First-principles data

With rev-vdW-DF2, we obtain for Ag2TaNbO6 (space group R3, #146) a volume of 12 Å³ per atom. Calculations on CsCl-type CsBr (at p = 2 GPa) with SCAN (remark: doubtful) yield a hole conductivity effective mass (directional harmonic mean) of 1.026 m0. With DFT-PBEsol, we obtain for NiAsTe (space group Immm) a volume of 18 Å³ per atom. Calculations on CaH2O2 (space group P-3m1, #164) (+1.5% (0001) biaxial strain) with GW (G0W0@PBE) yield a theoretical direct gap Eg,dir of 6.693 eV. Calculations on NbMoSe4 (space group P-6m2) with GFN1-xTB (tight binding) yield a DOS within ~0.2 eV of EF of 0.807 states/eV per atom. Calculations on CaCdS2O8 (space group Amm2, #38) (under uniaxial strain of +2.4% in the [100] direction) with DFT-PBEsol yield a volume of 13 Å³ per atom. Calculations on h-BN (+1.2% (0001) biaxial strain) with LDA (VWN) (remark: doubtful) yield a hole conductivity effective mass (directional harmonic mean) of 0.916 m0. Calculations on Cd6SeTe5 (space group P-3m1, #164) with DFT-PBEsol (remark: doubtful) yield a DOS within ~0.4 eV of EF of 0.309 states/eV per atom. With PBE+D3(BJ), we obtain for In4Ga4S3Se5 (space group P3m1) (+4.5% shear strain between [1-100] and [0001]) an E(ε) − E(0) of 1.280 meV atom⁻¹ and a shear stress component of 0.304 GPa. Calculations on Ge2CO6 (space group C222, #21) (at p = 5 GPa) with DFT (r2SCAN) yield a volume of 13 Å³ per atom. Calculations on Li4BaSe2I2 (space group P4/mmm, #123) with DFT-PBEsol yield a θD from elastic constants of 175.4 K. With PBE+U, we obtain for ilmenite-type MnSnO3 (under uniaxial strain of +1.5% in the [1-100] direction) a net magnetic moment μ of 0.0 μB/atom. With DFT-PBE, we obtain for WTi3O8 (space group C222, #21) a calculated density of 5.224 g/cm³, a ⟨dNN⟩ of 1.956 angstrom, a unit-cell edge length a of 5.471 angstrom, a length of lattice vector b of 9.667 angstrom, a lattice parameter c of 5.475 angstrom and a mean bond length between the W site and its 6 nearest neighbours of 1.963 angstrom. With DFT (LDA), we obtain for L10 NiMn (space group P4/mmm, #123) a DOS within ~0.2 eV of EF of 0.805 states/eV per atom, an average band velocity magnitude at EF of 3.228 10⁵ m/s, a spin polarization near the Fermi level of -58.78 % and a maximum spin magnetic moment on a single atom of 3.316 μ_B. With DFT-PBE, we obtain for Nb3W2Mo (space group P3m1) (-1.6% uniaxial strain along [11-20]) a volume of 17 Å³ per atom. With PET-OMat-S (machine-learned potential), we obtain for Cu2ZnSnS4 (space group I-4) a volume of 20 Å³ per atom. Experiment gives it a volume of 20.02 Å³/atom (293 K, diffraction). Calculations on InAlAsSb (space group R3m, #160) with DFT-PBE yield an enthalpy of formation of -0.2 eV/atom. With DFT (r2SCAN), we obtain for Ni4SiGe3 (space group Pm, #6) (under uniaxial strain of +2% in the [010] direction) a d_max from Ge to its first coordination shell of 2.824 angstrom and an average Poisson strain of -0.719 %. Calculations on W4SeS7 (space group Cm, #8) (-0.8% (100) biaxial strain) with GFN1-xTB (tight binding) yield a theoretical direct gap Eg,dir of 1.887 eV. With PET-MAD-S 1.6 (machine-learned potential), we obtain for Sn3SiSe8 (space group C2/m, #12) a lowest optical phonon frequency at Γ (imaginary shown as negative) of -124.5 cm⁻¹. With hybrid DFT (HSE06), we obtain for Na2CoRuO4 (space group C2/m) (+2.4% biaxial strain in the (100) plane) a maximum spin magnetic moment on a single atom of 2.662 μ_B. Calculations on 2H-AlP with DFT (LDA) yield a G_VRH of 45.49 GPa, a Hill-averaged Young's modulus of 116.8 GPa, a C11 of 157.6 GPa, a C12 of 63.71 GPa and a C13 of 47.80 GPa. With PW91, we obtain for a sheet of ZrSnSe4 a DOS within ~0.2 eV of EF of 0.196 states/eV per atom. With rev-vdW-DF2, we obtain for TiNbRuAl (space group F-43m, #216) (at p = 10 GPa) a DOS within ~0.2 eV of EF of 1.195 states/eV per atom and an average band velocity magnitude at EF of 2.639 10⁵ m/s.